Computed values

crystal  symmetry  system  method  remark  result  expt.
1T-Nb2CS2  P-3m1  sheet, 3 layers  PBE+D3(BJ)  -  mean nearest-neighbor separation 2.327 Å; thickness between the outermost atoms 22.60 Å; average interlayer spacing 8.469 Å  -
InGa<sub>6</sub>Sb<sub>7</sub>  Imm2, No. 44  Se<sub>Sb</sub> defect (site 2 of 4), with 7.14% selenium  DFT-PBEsol  -  unit-cell edge length a 4.374 Å; b-axis lattice constant 30.50 Å; length of lattice vector c 6.158 Å; mean dopant-site bond length (CN = 4) 2.610 Å; relative change in volume per atom -0.110 %  -
alpha-GeTe (11-20) surface  -  10.6 Å thick film  MS2  -  electron affinity (EA) 4.3 eV  GeTe (R3m): electron affinity 4.2 eV (2e+20 carriers per cm³, from Al-Al2O3-GeTe junction, tunnelling)
Ga<sub>5</sub>P<sub>2</sub>As<sub>3</sub> (11-20) surface  R3m, No. 160  7.9 Å thick film  DFT-PBEsol  -  surface formation energy 0.7 J m-2  -
InB<sub>2</sub>Al<sub>3</sub>N<sub>6</sub>  P1, No. 1  -  DFT-PBE  doubtful: the cells may differ in a second way, such as a distortion that only some of them made, so their differences needn't come from the stated change  average electron effective mass 0.47 mₑ  -
PbCdTe<sub>2</sub>  R-3m, No. 166  -  DFT-PBE  -  modulus of rigidity (Hill average) 17.47 GPa; E<sub>Hill</sub> 46.08 GPa; elastic stiffness c11 64.79 GPa; elastic stiffness c12 31.00 GPa; elastic stiffness c13 32.25 GPa; elastic stiffness c33 61.69 GPa  -
Ca2Pd2Ge  Fdd2  (100) surface, 4.9 Å film  PET-OMat-S (machine-learned potential)  -  surface formation energy 1.0 J m-2  -
Fe<sub>4</sub>RhCo<sub>3</sub>  P4/mmm, No. 123  Va<sub>Co</sub><sup>0</sup> defect (site 3 of 3), 32-atom host supercell  DFT-PBEsol  -  density of states within about 0.4 eV of the Fermi energy 0.784 states/eV per atom; near-E<sub>F</sub> spin polarization -50.83 %; total magnetization of the cell 67.95 μB; largest local magnetic moment (spin contribution) 2.864 μB  -
SiGe5N8  Pm  neutral Ge vacancy (site 1 of 5), 28-atom cell  DFT (r2SCAN)  -  average outward breathing displacement of the defect's nearest neighbours 0.004 Å; largest displacement of a host atom 0.298 Å  -
InS  P6<sub>3</sub>/mmc, No. 194  freestanding sheet, 4-layer-thick film  HSE06@PBE  -  calculated electronic band gap 1.8 eV  bulk InS (orthorhombic, Pnnm): band gap 2.11 eV (single crystal, 10 K, optical absorption)
CuZnO<sub>2</sub>  -  thin (110)-oriented layer, approximately 8 Å in thickness, {110}-oriented in the parent tetragonal frame, germanium in place of the outermost copper  DFT-PBEsol  -  mean nearest-neighbor separation 1.894 Å; thickness between the outermost atoms 5.920 Å; minimum distance d<sub>min</sub> from a substitution site to any atom in the rest of the slab 1.877 Å  -
Na<sub>4</sub>Li<sub>2</sub>CdCl<sub>8</sub>  I4/mmm, No. 139  -  PBE+D3(BJ)  doubtful: it includes the strain energy of another functional's geometry  E<sub>f</sub> -1.8 eV per atom  -